[SevenNet-l3i5 (machine-learned potential)] tetragonal PtMnSb (platinum manganese antimonide) (space group I-4m2) (remark: not the ground state; doubtful): average volume per atom = 20.2 Å³ per atom; vs experimental value: PtMnSb (F-43m): volume 19.81 Å³/atom (diffraction)
[MACE-MPA-0 (machine-learned potential)] trigonal CdNiO2 (cadmium nickel oxide) (space group P3m1) (remark: doubtful: it relaxed to a cell whose proportions differ from the given one's by over 8%): Hill shear modulus = 17.56 GPa, VRH Young's modulus = 49.65 GPa, single-crystal elastic constant C11 = 123.6 GPa, single-crystal elastic constant C12 = 77.59 GPa, single-crystal elastic constant C13 = 84.86 GPa, single-crystal elastic constant C33 = 125.1 GPa
[MACE-MPA-0 (machine-learned potential)] NiB (space group P63/mmc): average volume per atom = 8.4 Å³ per atom; vs experimental value: NiB (Cmcm): volume 8.02 Å³/atom (diffraction)
[r2SCAN] wurtzite GaN (space group P63mc), on the lattice of AlN: static εr = 8.8; vs experimental value: unstrained GaN (2H, P63mc): static permittivity 8.9
[PBE] tetragonal CaMnFeAs2 (calcium manganese iron arsenide) (space group I-4m2): theoretical band gap Eg = 0.00 eV
[rVV10] orthorhombic intermetallic FeCoPtNi (space group Pmmm), under biaxial strain of -0.75% in the (001) plane: net magnetic moment μ = 1.37 μB/atom; vs experimental value: unstrained FeCoPtNi (alloy, Fm-3m): saturation moment per atom 1.452 μB (50 K, isothermal magnetization)
[SevenNet-0 (machine-learned potential)] orthorhombic intermetallic Fe2RhNi5 (space group Pmmm): E_f = -0.01 eV/atom
[PET-OMat-S (machine-learned potential)] orthorhombic Ta3NbP4 (tantalum niobium phosphide) (space group Pmmm): average volume per atom = 16.3 Å³ per atom
[WC] KYHf2O6 (space group P4/mmm): theoretical band gap Eg = 2.99 eV
[r2SCAN+rVV10] rhombohedral In2Ga3Sb5 (indium gallium antimonide) (space group R3m): density of electronic states g(E) within roughly 0.2 eV on either side of the Fermi level = 0.023 states/eV per atom
[HSE06@PBE] β-Ga2Se3 (space group Cc): theoretical minimum direct energy gap = 1.812 eV; vs experimental value: band gap 1.98 eV (β, 300 K, electrical)
[PBEsol] tetragonal ZrWO4 (zirconium tungsten oxide) (space group P4/mmm): density of electronic states g(E) within roughly 0.2 eV on either side of the Fermi level = 0.583 states/eV per atom
[PET-OMat-S+D3(BJ) (machine-learned potential)] ZrSnS3Se (space group P3m1): E_f = -1.02 eV/atom
[HSE06@PBE] HfPtS4 (space group P2/m), -4.5% uniaxial strain along [001], other dimensions held: theoretical minimum direct energy gap = 1.590 eV
[r2SCAN] tetragonal Ca2TiSnO6 (calcium titanium tin oxide) (space group P4/mmm), P = 6 GPa (remark: doubtful): hole effective mass (harmonic mean over directions) = 1.102 m_0
[AM05] B3 MgO: average volume per atom = 12.1 Å³ per atom; vs experimental value: MgO (Fm-3m): volume 9.33 Å³/atom (diffraction)
[rigid-ion Morse (force field)] tetragonal Sn2GeSiO8 (space group I-4), under biaxial strain of -0.8% in the (110) plane: average volume per atom = 10.4 Å³ per atom
[PBE+D3(BJ)] CuAu-I ordered GaInAs2 (space group P-4m2): min. optical phonon freq. at Γ (imag. as negative) = 59.27 cm⁻¹
[PBEsol] ScIn2GaO6 (space group R3) (remark: without LO-TO splitting): maximum zone-center phonon frequency (no LO-TO splitting) = 617 cm⁻¹
[PBE] orthorhombic CoSrOS (space group Pmmm): density of electronic states g(E) within roughly 0.2 eV on either side of the Fermi level = 0.669 states/eV per atom, average Fermi velocity = 3.276 10⁵ m/s
[PBEsol] rhombohedral GaAl4Sb5 (gallium aluminum antimonide) (space group R3m): theoretical minimum direct energy gap = 0.640 eV; vs experimental value: Al0.8Ga0.2Sb (alloy, F-43m): band gap 1.49 eV (300 K, cast ingot, p-type 8.6e17 to 2.8e18 cm-3, optical)
[PBE] brookite TiO2, +1% equibiaxial strain in (001), other strain components zero: theoretical minimum direct energy gap = 2.313 eV; vs experimental value: unstrained TiO2 (brookite, Pbca): band gap 3.0 eV
[HSE06@PBE] rhombohedral Zr3Ge3N8 (space group R3), under biaxial strain of +1% in the (0001) plane: theoretical minimum direct energy gap = 3.393 eV
[PBEsol] MoCo2 (space group Fd-3m), +2.4% biaxial strain in the (001) plane: density = 9.851 g/cm^3, average distance from each atom to its closest neighbor = 2.441 angstrom, minimum distance from Co to its nearest neighbors = 2.320 angstrom, maximum first-shell bond length around cobalt = 2.369 angstrom, strain perpendicular to the (001) plane = -1.896 %
[PBE] tetragonal intermetallic GaAl2 (space group I4/mmm), P = 5 GPa (remark: without LO-TO splitting): maximum zone-center phonon frequency (no LO-TO splitting) = 307 cm⁻¹
[PBEsol] MgTa2O6 (space group P42/mnm), +0.8% uniaxial strain along [001]: hole effective mass (harmonic mean over directions) = 1.915 m_0, elastic strain energy = 0.665 meV atom⁻¹, applied uniaxial stress (σ > 0 for tension) = 2.557 GPa
[PBE] monoclinic Nb3TaAs2P2 (space group Cm): min. optical phonon freq. at Γ (imag. as negative) = 126.0 cm⁻¹
[r2SCAN] ZrSnTe4 (zirconium tin telluride), ultrathin sheet: WF = 5.35 eV
[PBEsol] triclinic Al2GaInS5O (space group P1), under biaxial strain of +1.5% in the (001) plane: theoretical band gap Eg = 1.04 eV
[LAK] CdMnO2 (space group R-3m), +2.25% biaxial strain in the (0001) plane (remark: not the ground state; doubtful): density of electronic states g(E) within roughly 0.2 eV on either side of the Fermi level = 0.046 states/eV per atom, spin polarisation in the vicinity of the Fermi level = 90.02 %
[SevenNet-l3i5 (machine-learned potential)] monoclinic Li2TaNbO6 (lithium tantalum niobium oxide) (space group C2), under biaxial strain of +1% in the (100) plane: elastic strain energy = 0.920 meV atom⁻¹, average in-plane normal stress (+ tensile, − compressive) = 1.149 GPa
[PET-OMat-S (machine-learned potential)] orthorhombic MgHf2O5 (magnesium hafnium oxide) (space group Cmcm), uniaxial [001] strain of +2.25%: elastic strain energy = 4.307 meV atom⁻¹, applied uniaxial stress (σ > 0 for tension) = 4.519 GPa